crystal	symmetry	case	measured	theory	remark	result
rock-salt MgS	Fm-3m	+3% uniaxial strain along [001], other dimensions held	-	HSE06@PBE	-	calculated lowest direct band-gap energy E_dir 4.618 eV
vacancy-ordered double perovskite cesium tin(IV) bromide	Fm-3m	-	-	optB88-vdW	-	ΔE_f -1.63 eV/atom
Cd2SnSSe2	I4mm	in the unit cell of Pb2SnSSe2	-	r2SCAN	-	electronic density of states near the Fermi level (within about 0.2 eV) 0.146 states/eV per atom
rutile stannic oxide	-	P = 4 GPa	SnO2 (P42/mnm) at ambient pressure: electron mass 0.3 m_e (density-of-states)	PBEsol	-	effective mass of electrons 0.19 m0
B2 MgSc	Pm-3m	-	-	r2SCAN	-	volume 23.3 Å^3/atom
CaMg2As2	P-3m1	+1.5% biaxial (0001) strain at constant perpendicular cell length	-	PBEsol+D3(BJ)	-	calculated lowest direct band-gap energy E_dir 1.383 eV
InAlN2	R-3m	biaxial ε_∥ = +2%, (0001) plane	-	PBEsol	-	length of lattice vector a 3.137 Å; unit cell dimension c 15.16 Å; density ρ 6.548 g cm⁻³; avg. NN distance r_NN 2.165 Å; shortest Al–neighbor distance in the first coordination shell 2.117 Å; maximum distance from Al to its first-shell neighbors 2.117 Å
tetragonal PbTiO3	P4mm	+1.6% biaxial strain in the (001) plane	unstrained PbTiO3 (P4mm): volume 12.63 Å³/atom (diffraction)	optB88-vdW	-	volume 12.9 Å^3/atom
α-LiFeO2-type lithium indate	-	biaxial ε_∥ = +1%, (001) plane	-	PBE	-	effective mass of electrons 0.30 m0
AuCu3-type YIn3	Pm-3m	P = 2 GPa	YIn3 (Pm-3m) at ambient pressure: resistivity 8 μΩ cm (single crystal, 295 K, four-wire resistance)	r2SCAN	-	ρ(300 K) 12.1 μΩ·cm
indium(III) phosphide	-	biaxial ε_∥ = +1.5%, (001) plane	unstrained InP (F-43m): band gap 1.35 eV (300 K)	GW (G₀W₀@LDA)	-	calculated energy band gap 1.07 eV
CrB-type niobium monoboride	-	[010] axis strained uniaxially by -0.5%	-	PBEsol	-	frequency of the lowest Γ-point optical mode (negative values denote imaginary frequencies) 231.3 1/cm; electron-phonon coupling parameter 0.228; conduction-electron mean free path at 300 K 17.37 nm
LaRu2Si2	I4/mmm	-	-	r2SCAN	-	ΔE_f -0.95 eV/atom
CsCl-type MgLa	-	-	-	r2SCAN	-	bulk modulus B 34 GPa
TiNi2Zr	Fm-3m	in the unit cell of TiNi2Al	-	LDA	-	calculated energy band gap 0.00 eV
HfNiGe	F-43m	-	-	GW (G₀W₀@PBE)	-	calculated energy band gap 1.18 eV
IrRhCu2	P3m1	-	-	PBEsol	-	elastic stiffness constant C13 139.6 GPa; elastic stiffness constant C33 376.0 GPa; elastic stiffness constant C44 77.24 GPa; direction-averaged Drude plasma frequency 5.829 eV; basal-plane Drude plasma energy ħω_p 6.067 eV; intraband plasma energy for polarisation parallel to the c axis 5.321 eV
TiSi3C4	P-4m2	biaxial ε_∥ = +1%, (001) plane	-	r2SCAN	-	volume 11.2 Å^3/atom
NaNbS2	P6_3/mmc	-	-	PBEsol	without LO-TO splitting	highest phonon wavenumber at q = 0 (without LO–TO splitting) 419 1/cm
InBPSb	R3m	-	-	PBE+rVV10L	-	effective mass of electrons 0.33 m0
WC-type niobium mononitride	-	[11-20] axis strained uniaxially by +1%	-	PBE	-	electronic density of states near the Fermi level (within about 0.2 eV) 0.116 states/eV per atom; E(ε) − E(0) 1.637 meV per atom; longitudinal stress in uniaxial tension (+) or compression (−) 4.767 GPa
gallium(III) arsenide	-	biaxial ε_∥ = -1%, (001) plane	unstrained GaAs (F-43m): electron mobility 8500 cm²/(V s) (300 K, handbook's upper value for pure samples), hole mobility 400 cm²/(V s) (low field)	PBEsol on HSE06 bands + SOC	-	electron mobility averaged over all directions at 300 K 8863 cm²/(V s); average electron mobility in the strained plane at 300 K 8941 cm²/(V s); 300 K electron mobility, perpendicular to the plane of strain 8708 cm²/(V s); hole mobility μ_h at 300 K (averaged over directions) 572.8 cm²/(V s); hole mobility at 300 K averaged over directions in the strained plane 641.4 cm²/(V s); hole mobility perpendicular to the strained plane at 300 K 435.8 cm²/(V s)
β-sodium azide	-	-	-	PBEsol+D3(BJ)	-	calculated energy band gap 3.98 eV
Al4PAsSb2	I-42m	-	-	PET-OMat-S+D3(BJ) (machine-learned potential)	without LO-TO splitting	highest phonon wavenumber at q = 0 (without LO–TO splitting) 387 1/cm